Simulation summary

crystal	space group	system	theory	remark	result	experiment
BaZnI₄	I4₁/a	-	HSEsol	-	calculated band gap 3.46 eV	-
RbInMo₂O₈	P-3	-	r2SCAN meta-GGA	-	density 3.87 g/cm³; energy above competing phases 7 meV/atom; cohesive energy 5.23 eV/atom	-
Ge₄P₃H₇	P1	-	r2SCAN meta-GGA	-	volume 16.1 Å³ per atom	-
YNi₂Sn₂	P2₁/m	-	DFT (PBE)	-	formation energy -0.49 eV per atom	-
Cu₆TaVS₈	F-43m	gap: HSE06, wavelength: 589, thickness: 500	r²SCAN with independent particles and HSE06's gap, where absorption reaches 1 per μm	by direct transitions alone, 0.29 eV above the indirect gap	photon energy at which absorption reaches 1 per μm 2.51 eV	-
Li₂Ni₃VO₈	R3m	-	r2SCAN meta-GGA	-	largest atomic moment 0.78 μB; magnetisation 0.26 T; lead of parallel spins over the best other order 5 meV per magnetic atom	-
NiRhO3	R-3	-	r2SCAN meta-GGA	-	volume 9.9 Å³ per atom	-
PdCl₂	P-1	-	HSE06 hybrid DFT	-	calculated least direct gap 2.31 eV	-
B2 ScCd	Pm-3m	-	r2SCAN meta-GGA	-	density 5.98 g/cm³; energy above competing phases -66 meV/atom; cohesive energy 2.87 eV/atom; states at Fermi level 0.81 per eV per atom	-
Sr₅Ni₃O₁₂	P-1	-	r²SCAN+U	-	density 5.09 g/cm³; energy above competing phases 113 meV/atom	-
BaCrO₄	P2₁/m	-	DFT (PBE)	-	volume 16.1 Å³ per atom	BaCrO4 (Pnma): volume = 15.38 Å³/atom (diffraction)
Y₂MnCo₂	Immm	-	r2SCAN meta-GGA	-	density 6.18 g/cm³; cohesive energy 4.27 eV/atom; states at Fermi level 0.50 per eV per atom	-